Calculated properties

- CuMnWCl6 in P3: r²SCAN+U (remark: the magnetic order is undecided) magnetic energy difference ΔE = E_other − EFM (lowest-energy other order) -7 meV per magnetic atom
- calcium orthogermanate (Ca2GeO4) in Fd-3m: r²SCAN+U theoretical density 3.98 g/cc [lab value: Ca2GeO4 (γ, olivine type, Pnma): density 3.53 g/cm³]
- CsCl-type NH4I: DFT-HSE06 calculated lowest direct bandgap 4.67 eV
- PbSe2 in I4/mcm: DFT-r2SCAN magnetic moment 0.00 μ_B/atom
- ScBN2 in R-3m: DFT-r2SCAN average volume per atom 11.7 Å^3/atom
- CrWCl6 in R3: r²SCAN+U calculated lowest direct bandgap 1.56 eV
- iron(II) oxide (FeO) in P2/m: r²SCAN+U largest local moment 3.34 Bohr magnetons, magnetic polarization J 0.00 T, magnetic energy difference ΔE = E_other − EFM (lowest-energy other order) -62.5 meV per magnetic atom [lab value: FeO (Fm-3m): ordered moment 4.03 μB (for Fe, for the composition Fe₀.₉₉O, at 8 K, by neutron diffraction, on a powder)]
- ordered BaAs0.5P2.5 in Cm: HSE06 with spin-orbit coupling minimum direct gap minus fundamental gap from HSE06 with spin-orbit coupling 0.10 eV, Eg(HSE06) − Eg(HSE06+SOC) 0.00 eV
- ThRh in Cmcm: DFT-r2SCAN elastic shear modulus 22 GPa, Young's modulus E 63 GPa
- BaTaSbO6 in P-6c2: DFT-r2SCAN average volume per atom 15.8 Å^3/atom
- Cs3NiS3 in C2/m: DFT-r2SCAN average volume per atom 34.3 Å^3/atom
- MnFeAlB2 in Cmcm, double counting: fixed, kelvin: 300: PBEsol+DMFT at 300 K with a fixed double counting, paramagnetic paramagnetic DMFT band gap 0.0 eV, m*/m_DFT from DMFT 2.8, DMFT Sommerfeld coefficient Cel/T per formula unit 48.7 mJ/(mol K²), maximum persistent local magnetic moment along one axis in the paramagnetic state (DMFT) 0.7 Bohr magnetons, largest instantaneous local magnetic moment along one axis from DMFT 1.97 Bohr magnetons
- BaHg3Se4 in I222: r²SCAN+rVV10 elastic shear modulus 15 GPa, Young's modulus E 40 GPa
- Ba3Lu4O9 in R32: DFT-r2SCAN magnetic moment 0.00 μ_B/atom
- phosphorus oxynitride (PON) in P-1: r²SCAN+rVV10 heat of formation -1.29 eV per atom [lab value: PON (alloy, I-42d): formation enthalpy -371.7 kJ/mol (298 K, high-temperature solution calorimetry in sodium molybdate melt)]
- KTlCoWO6 in Imm2: r²SCAN+U average volume per atom 12.4 Å^3/atom